HSE06 gives orthorhombic NaAuS [Cmcm] a computed band gap of 2.96 eV.

When LiBO2 (P21/c) is measured, the optical gap is 7.56 eV (vacuum-UV transmission cutoff). HSE06 gives orthorhombic LiBO₂ (lithium metaborate) [Cmc2₁] a computed band gap of 6.98 eV.

PBE predicts that rhombohedral Cs₃Au₃Bi₂ [R3̄m] has a computed band gap of 1.25 eV.

HSE06 gives monoclinic KRa₂Nb₃O₁₀ [Pm] a computed band gap of 2.17 eV.

HSE06 gives monoclinic Y₃O₃ICl₂ [C2/m] a computed band gap of 5.57 eV.

r²SCAN gives tetragonal MnNi₂Be₂ [P4mm] a computed band gap of 0.00 eV.

r²SCAN gives orthorhombic Ge₂SeS₃ [P222₁] a computed band gap of 2.49 eV.

HSEsol predicts that InOCl [C2/m] has a computed band gap of 3.75 eV.

r²SCAN gives NbSn4 [P4/mmm] a computed band gap of 0.00 eV.

HSE06 predicts that monoclinic AgTeS [Cc] has a computed band gap of 1.57 eV.

When BaB2O4 (β, R3c) is measured, the band gap is 6.2 eV (single crystal, 298 K, direct). DD-r2SCANH with spin-orbit coupling gives rhombohedral BaB₂O₄ (barium borate) [R3̄] a computed band gap of 8.28 eV.

HSE06 predicts that orthorhombic MnCrS₂ [Pmc2₁] has a computed band gap of 0.00 eV.

HSE06+D3 gives tetragonal ZnGa₂SiAs₄ [I4̄2m] a computed band gap of 1.80 eV.

HSEsol predicts that orthorhombic SrIF (strontium fluoroiodide) [Pnma] has a computed band gap of 5.16 eV.

evGW0 gives orthorhombic SrCa₂F₆ [Immm] a computed band gap of 11.56 eV.

r²SCAN predicts that Ce2W9O28 [I4/mmm] has a computed band gap of 0.00 eV.

r2SCAN+U gives orthorhombic CoF₃ (cobalt(III) fluoride) [Cmmm] a computed band gap of 2.08 eV.

r²SCAN predicts that monoclinic KTcCl₄ [Cm] has a computed band gap of 0.60 eV.

r2SCAN+U predicts that NaFeO2 [Cmc21] has a computed band gap of 3.49 eV.

HSE06 predicts that cubic SiH₂F₂ [P4̄3m] has a computed band gap of 7.59 eV.

HSE06 gives Cs2NaGaF6 [R-3m] a computed band gap of 8.62 eV.

As measured, AlPO4 (phase not stated) has an optical gap of 8.1 eV. HSE06 gives monoclinic AlPO₄ (aluminum orthophosphate) [C2] a computed band gap of 7.46 eV.

DD-r2SCANH with spin-orbit coupling predicts that BaSrI4 [P2/m] has a computed band gap of 5.69 eV.

DD-r2SCANH predicts that monoclinic AlP₃O₉ (aluminum metaphosphate) [P2₁/c] has a computed band gap of 11.42 eV.

r2SCAN+U predicts that rhombohedral FeTiSbO₆ [R3] has a computed band gap of 2.55 eV.

Measurements on BaCuSF (P4/nmm) find a band gap of 3.2 eV (P4/nmm, 298 K, bulk, undoped). an optimally tuned hybrid with spin-orbit coupling gives tetragonal BaCuSF (barium copper sulfur fluoride) [P4/nmm] a computed band gap of 3.33 eV.

r²SCAN predicts that tetragonal V₂Mn [I4/mmm] has a computed band gap of 0.00 eV.

HSE06 gives LuHS2 [Cmc21] a computed band gap of 3.04 eV.

HSE06 gives orthorhombic Mg₂IrH₅ [Cmcm] a computed band gap of 1.07 eV.

DD-r2SCANH with spin-orbit coupling gives rhombohedral Ba₂MgAs₂O₆ [R3̄m] a computed band gap of 5.58 eV.

r²SCAN predicts that cubic CuBC₄N₄ (copper(I) tetracyanoborate) [P4̄3m] has a computed band gap of 3.46 eV.

r2SCAN+rVV10 predicts that rhombohedral MnSb₂Te₄ (manganese antimony telluride) [R3̄m] has a computed band gap of 0.49 eV.